DFT results

We ran AM05 on 2H-BaCoO3 (P63/mmc) and found that its density of states within about 0.4 eV of the Fermi level is 0.457 states/eV per atom, its spin polarisation near the Fermi level is -67.65 % and its largest spin moment on one atom is 0.777 μB. In experiments on it, the ordered moment is 0.53 μB (for Co, by neutron diffraction, on a powder).
We ran PBEsol+D3(BJ)+SOC on a sheet of β-GaSe (P63/mmc) (3 layers) and found that its electron affinity is 4.11 eV. Experimentally, GaSe (phase not stated) has an electron affinity of 3.35 eV.
We ran SevenNet-l3i5 (machine-learned potential) on zinc-blende SiGe (F-43m, no. 216) and found that its volume is 21.9 Å³/atom.
When a neutral vacant Al site (Va(Al)) (site 3 of 3) in orthorhombic Al3Ga3NAs5 (Pmm2, no. 25) (24-atom cell, from the pure elements) is calculated with SevenNet-l3i5 (machine-learned potential), the formation energy is 2.52 eV.